Simulation summary

ZrBr2I2 (space group P-1, triclinic), Ti-for-Zr substitution, substituted fraction x = 1/6 by DD-r2SCANH → calculated largest gap near EF 3.078 eV, calculated energy separation between the highest filled and lowest empty states 3.078 eV
SnGeSi2O8 (space group P2), neutral Si vacancy (site 2 of 2), 24-atom cell by HSE06 → calculated largest gap near EF 2.385 eV, calculated energy separation between the highest filled and lowest empty states 2.026 eV, cell spin magnetic moment 4 Bohr magnetons, largest local spin magnetic moment μ_spin 0.734 Bohr magnetons
ilmenite-type NiTiO3, Pb-for-Ni substitution, substituted fraction x = 1/8 by HSE06 (remark: not the ground state) → calculated largest gap near EF 2.908 eV, calculated energy separation between the highest filled and lowest empty states 2.908 eV, cell spin magnetic moment 14 Bohr magnetons, largest local spin magnetic moment μ_spin 1.750 Bohr magnetons
Ba2LaCu5S6 (space group C2/m), N substituting for S (3-fold site), 1 in 12 by HISS (remark: doubtful) → calculated largest gap near EF 0.977 eV
ordered In0.125Al0.875P (space group Cm, monoclinic), As-for-P substitution (site 4 of 8), substituted fraction x = 1/24 by PBE0 → calculated largest gap near EF 2.431 eV, calculated energy separation between the highest filled and lowest empty states 2.431 eV
M-type LuTaO4 (space group C2/c, monoclinic), Ag-for-Lu substitution, 25% Ag doping by HSE06 → calculated largest gap near EF 3.522 eV, calculated energy separation between the highest filled and lowest empty states 1.439 eV
ordered W0.5Mo0.5Se2 (space group R3m, rhombohedral), neutral Se vacancy (site 1 of 4), periodic cell with 24 atoms by HSEsol → calculated largest gap near EF 1.019 eV, calculated energy separation between the highest filled and lowest empty states 1.019 eV [measured: W0.5Mo0.5Se2 (monolayer, P63/mmc): optical gap 1.63 eV (monolayer, 12 K, photoluminescence)]
ordered Cd0.75Hg0.25S (space group P1, triclinic), Br-for-S substitution (site 8 of 8), substituted fraction x = 1/16 by HSE06 → calculated largest gap near EF 1.507 eV, calculated energy separation between the highest filled and lowest empty states 0.000 eV